First-principles data

| compound | space group | system | lab value | theory | V/N [Å3/atom] |
|---|---|---|---|---|---|
| H-type La<sub>2</sub>Si<sub>2</sub>O<sub>7</sub> | - | +1.6% uniaxial strain along [010] | unstrained La2Si2O7 (P-1): volume = 13.17 Å³/atom (diffraction) | GGA-PBEsol | 13.1 |
| Ta4AuC2As | P-6m2 | +1.6% biaxial strain in the (0001) plane | - | PET-MAD-S 1.6 (machine-learned potential) | 14.7 |
| monoclinic ordered Zr<sub>0.8</sub>Ti<sub>0.2</sub>Se | C2/m | - | - | r²SCAN | 21.5 |
| SiSn | Cm | -1% biaxial strain in the (001) plane | - | GGA-PBEsol | 28.7 |